| Crystal | Symmetry | Case | Functional | Volume [Å³/atom] | experiment |
|---|---|---|---|---|---|
| Ba3IrMn2O9 | R3m | (0001) in-plane biaxial strain of -3% | PBEsol | 12 | - |
| Mo2Se3Te | P3m1 | - | PBE+rVV10L | 22 | - |
| PtMoS2Te2 | P3m1 | - | PBE+D3(BJ) | 20 | - |
| delafossite AuAlO2 | R-3m | - | MACE-MPA-0 (machine-learned potential) | 12 | - |
| GdBi2O4I | P4/mmm | P = 6 GPa | PET-OMat-S (machine-learned potential) | 18 | GdBi2O4I (P4/mmm) at ambient pressure: volume 18.45 Å³/atom (diffraction) |
| ordered Ge0.5Sn0.5O2 | P6_3 | - | PBE | 21 | - |
| hcp copper | - | - | GFN1-xTB (tight binding) | 14 | Cu (Fm-3m): volume 11.81 Å³/atom (diffraction) |
| KRbCd2O3 | R-3m | - | PBE | 30 | - |
| Cd2SeTe | R-3m | - | r2SCAN+rVV10 | 25 | - |
| ordered Sc0.75In0.25N | P2_1/m | - | PBEsol | 12 | - |
| PtCoB2 | I-4m2 | (001) in-plane biaxial strain of +1.5% | RPBE | 10 | - |
| Al5N3P2 | R-3m | - | PET-OMat-S (machine-learned potential) | 11 | - |
| Ti3SiSe8 | C2/m | - | PBEsol | 21 | - |
| WVO4 | P2_1/c | (010) in-plane biaxial strain of +1.6% | PBE | 11 | - |
| HfMo2N3 | C2/m | C2/m-ordered, unlike-pair fraction 33% | PBEsol | 10 | - |
| α-Ta2C | P-3m1 | - | LDA | 13 | volume 13.77 Å³/atom (293 K, diffraction) |
| copper indium selenide | P-4m2 | - | MACE-MPA-0+D3(BJ) (machine-learned potential) | 24 | CuInSe2 (I-42d): volume 24.30 Å³/atom (293 K, diffraction) |
| V5CN4 | R-3m | (11-20) in-plane biaxial strain of +1% | PET-OMAD-S (machine-learned potential) | 9 | - |
| zinc-blende SiGe | F-43m | at 4 GPa | PW91 | 21 | - |
| rock-salt strontium monoselenide | - | - | rSCAN | 31 | volume 30.23 Å³/atom (diffraction) |
| LiNbO3-type magnesium metasilicate | - | ε_[0001] = -1.5%, uniaxial | rigid-ion Morse (force field) | 9 | unstrained MgSiO3 (Pbca): volume 10.39 Å³/atom (diffraction) |
| Ti3MoCN | Imm2 | ε_[010] = +1.5%, uniaxial | PBE | 13 | - |
| Ti2NbTa2C5 | R3m | -3% uniaxial strain along [1-100] | LDA | 10 | - |
| Ruddlesden-Popper Ba2ZrO4 | - | ε_[110] = +3%, uniaxial | PBEsol | 17 | unstrained Ba2ZrO4 (I4/mmm): volume 17.16 Å³/atom (diffraction) |
| niobium monophosphide | I4_1md | (001) in-plane biaxial strain of -3% | optB88-vdW | 16 | - |
| ordered Ta0.5Nb0.5C | R-3m | - | PBEsol | 11 | - |
| zinc-blende cadmium monosulfide | F-43m | - | PBE | 26 | volume 24.81 Å³/atom (diffraction) |
| Pt2PdNiSi4 | Pm | - | PET-OMat-S (machine-learned potential) | 14 | - |
| cubic barium metastannate | - | - | PBE | 15 | volume 13.87 Å³/atom (diffraction) |
| InAl3Sb4 | Amm2 | +2% uniaxial strain along [001] | PBE | 32 | - |
| Zn6S2Se3Te | P3m1 | - | PET-OMAD-S+D3(BJ) (machine-learned potential) | 21 | - |
| Li3LaBi2 | P-3m1 | (0001) in-plane biaxial strain of -2% | PET-OMat-S (machine-learned potential) | 24 | unstrained Li3LaBi2 (P-3m1): volume 24.06 Å³/atom (200 K, diffraction) |